DFT results

Within HISS, PbSnAs₂ in No. 122 (cell parameters taken from CdSnAs₂) is found to have an average DOS within approximately ±0.2 eV of the Fermi level of 0.183 states/eV per atom.
CuTiGe in No. 139 was studied in r2SCAN, where its average DOS within approximately ±0.2 eV of the Fermi level equals 0.335 states/eV per atom, its free-carrier plasma energy averaged over all directions equals 3.825 eV, its Drude plasma frequency for light polarized in the basal plane equals 4.069 eV, its ωp ∥ c equals 3.283 eV, its mean ρ0 × λ over crystal directions equals 17.47 10⁻¹⁶ Ω m² and its basal-plane ρλ equals 15.73 10⁻¹⁶ Ω m².
Within r2SCAN, Ba₂LaRuO₆ in No. 148 (uniaxial strain ∥ [0001]: +2%, transverse dimensions constant) (remark: not the ground state) is found to have a maximum atom-resolved spin moment of 1.831 μ_B, an energy relative to the unstrained structure of 3.220 meV/atom and an applied uniaxial stress (σ > 0 for tension) of 3.196 GPa. Experimentally, unstrained Ba2LaRuO6 (P-1) has an ordered moment of 1.96 μB (powder, for Ru, neutron diffraction).
Ni2AgAu in P2/m was studied in SevenNet-0 (machine-learned potential), where its G_VRH equals 34.17 GPa, its Young's modulus (Voigt–Reuss–Hill average) equals 95.42 GPa, its Poisson's ratio (Hill) equals 0.396, its vL (polycrystal) equals 4.071 km s⁻¹, its transverse elastic wave velocity in the polycrystal equals 1.688 km s⁻¹ and its θD^el equals 232.6 K.
Ru₃CuAl₄ in No. 123 was studied in PET-OMAD-S (machine-learned potential) (remark: without LO-TO splitting), where its highest phonon wavenumber at q = 0 (without LO–TO splitting) equals 362 cm-1.
Within MACE-MPA-0+D3(BJ) (machine-learned potential), beta-Cu₂HgI₄ in No. 121 (+1.5% strain applied along the [001] axis) (remark: without LO-TO splitting) is found to have a highest phonon wavenumber at q = 0 (without LO–TO splitting) of 140 cm-1.
Within r2SCAN, Cu₃Sb in No. 194 is found to have a calculated bandgap of 0.00 eV.
Y₄RuCo in No. 97 was studied in MACE-MPA-0 (machine-learned potential), where its mean atomic volume equals 23.9 Å³ per atom.
CsRbLiSb in No. 11 was studied in HSE06, where its calculated bandgap equals 1.49 eV.
PbCl2 in P21/m (+1.5% biaxial strain in the (100) plane, other dimensions held) was studied in PBEsol, where its energy relative to the unstrained structure equals 2.102 meV/atom and its average in-plane stress (tensile positive) equals 0.748 GPa.
BaSrZr₂O₆ in No. 44 was studied in r2SCAN, where its average high-frequency dielectric constant equals 4.368 and its direction-averaged n(0) equals 2.090.
Within BLYP, InAlMo2O8 in P-3m1 is found to have an enthalpy of formation of -2.31 eV/atom.
Pt₃Zn₂Sb in No. 164 (cell parameters taken from Rh₃Zn₂Sb) was studied in r2SCAN, where its average nearest-neighbor distance equals 2.571 Å and its first-shell ⟨d⟩ at the Pt site equals 2.812 Å.
Ta₇Mo in No. 65 (-2.4% biaxial strain parallel to (010), zero out-of-plane strain) was studied in HSE06, where its calculated bandgap equals 0.00 eV.
PtCuAl₂ in No. 119 was studied in EAM (force field) (remark: without LO-TO splitting), where its highest phonon wavenumber at q = 0 (without LO–TO splitting) equals 311 cm-1.
Within r2SCAN, Cu₂IrHg in No. 123 (cell parameters taken from Cu₂IrZn) is found to have an average DOS within approximately ±0.2 eV of the Fermi level of 0.466 states/eV per atom and an average Fermi velocity of 5.367 10⁵ m/s.